Simulation summary

Calculations on Ni2GeSi (space group P21/m) ((100) plane strained biaxially by -0.8%) with LDA yield a density of states within about 0.2 eV of the Fermi energy of 0.285 states/eV per atom.

With SevenNet-0 (machine-learned potential), we obtain for the molybdenum manganese boride MoMnB2 (space group I41md) an enthalpy of formation of -0.5 eV atom⁻¹.

Calculations on Ti2SSe3 (space group P-3m1) (P-3m1 order with 25% unlike pairs) with r2SCAN+rVV10 (remark: doubtful: it includes the strain energy of another functional's geometry) yield an enthalpy of formation of -1.4 eV atom⁻¹.

With PET-OMat-S (machine-learned potential), we obtain for SrNi2As2 (space group P4/nmm) an enthalpy of formation of -0.6 eV atom⁻¹.

With MACE-MPA-0 (machine-learned potential), we obtain for SnPbGe2 (space group P-4m2) (-1.5% biaxial strain in the (110) plane) a volume of 30 Å³/atom.

Calculations on the Mg-Ag compound MgAg2 (space group Cmcm) with PBEsol yield a unit-cell edge length a of 8.803 angstrom, a b-axis lattice constant of 4.926 angstrom, a lattice constant c of 4.766 angstrom, a density of 7.714 g/cm3, a mean NN distance of 2.814 angstrom and a minimum first-shell distance around Mg of 2.814 angstrom.

With PBE, we obtain for the Co-Ni-Sn compound CoNiSn4 (space group P4/mmm) (remark: doubtful: it includes the strain energy of another functional's geometry) an enthalpy of formation of -0.1 eV atom⁻¹.

Calculations on the Co-Ag-Cu compound CoAgCu2 (space group Pmm2) (uniaxial [001] strain of -0.8%) with AM05 yield a volume of 13 Å³/atom.

Calculations on the scandium bismuth iron oxide ScBi2FeO6 (space group R3) ((0001) plane strained biaxially by +2%) with PBEsol (remark: not the ground state) yield a unit-cell edge length a of 5.754 angstrom, a lattice constant c of 13.86 angstrom, a density of 7.709 g/cm3, a mean NN distance of 2.066 angstrom, a minimum first-shell distance around Fe of 1.967 angstrom and a longest Fe bond length in the first coordination shell of 2.171 angstrom.

With SevenNet-l3i5+D3(BJ) (machine-learned potential), we obtain for zinc-blende InN a volume of 16 Å³/atom. Experiment gives InN (P63mc) a volume of 15.39 Å³/atom (diffraction).

With PET-OMat-S (machine-learned potential), we obtain for zinc-blende SiGe a GH of 53.24 GPa, a Young's modulus E in the Hill approximation of 128.3 GPa, an energy difference ΔE with respect to the P3m1 phase of 1.31 meV/atom, a Poisson's ratio νH in the Hill approximation of 0.205, a Vickers hardness predicted by an empirical model of 8.039 GPa and a longitudinal wave velocity of the polycrystalline aggregate of 6.135 km s⁻¹.

Calculations on the Mn-Pt-Ni compound MnPtNi6 (space group P4/mmm) with PBEsol yield an enthalpy of formation of -0.1 eV atom⁻¹.

Calculations on AlPO4 (space group I-4) with GW (G₀W₀@PBE) yield a calculated minimum direct energy gap of 9.059 eV.

With LDA, we obtain for the Ta-Nb-Ir compound Ta3NbIr8 (space group P3m1) a density of states within about 0.4 eV of the Fermi energy of 0.881 states/eV per atom.

Calculations on the rubidium vanadium iron fluoride Rb2VFeF8 (space group P2/c) with r2SCAN yield a magnetic moment of 0.2 μB per atom.

Calculations on the scandium tantalum niobium oxide Sc2TaNbO8 (space group P2) with PBEsol yield a unit-cell edge length a of 4.808 angstrom, a b-axis lattice constant of 5.673 angstrom, a lattice constant c of 5.091 angstrom, a density of 5.883 g/cm3, a mean NN distance of 1.948 angstrom and a conventional unit cell angle β of 91.31 °.

Calculations on Zr3Si3N8 (space group Pm) with PBEsol (remark: doubtful) yield a CBM effective mass of 0.81 m₀.

Calculations on TiMnO2Br2 (space group Pmm2) with rev-vdW-DF2 yield a magnetic moment of 0.8 μB per atom.

With PET-OMat-S (machine-learned potential), we obtain for the Mn-Co-Pd-Ni compound MnCoPd3Ni3 (space group P-4m2) a volume of 13 Å³/atom.

With PET-OMat-S (machine-learned potential), we obtain for Ga4PAs3 (space group I-42m) ((001) plane strained biaxially by -1.5%) an E_strained − E_unstrained of 3.539 meV/atom and a mean in-plane stress (negative in compression) of -1.670 GPa.

Calculations on BaSrNbZrO6 (space group Pmmm) with PBEsol yield a min. optical phonon freq. at Γ (imag. as negative) of -52.96 cm⁻¹.

Calculations on the Fe-Pt-Ni compound Fe2PtNi9 (space group P4/mmm) with EAM (force field) yield an incompressibility of 176 GPa.

Calculations on Al2NP (space group P3m1) with vdW-DF yield a min. optical phonon freq. at Γ (imag. as negative) of 152.7 cm⁻¹.

Calculations on Ge2Sc2Te5 (space group Cm) with PBE yield an average Sc-site bond length (6 nearest neighbors) of 2.960 angstrom.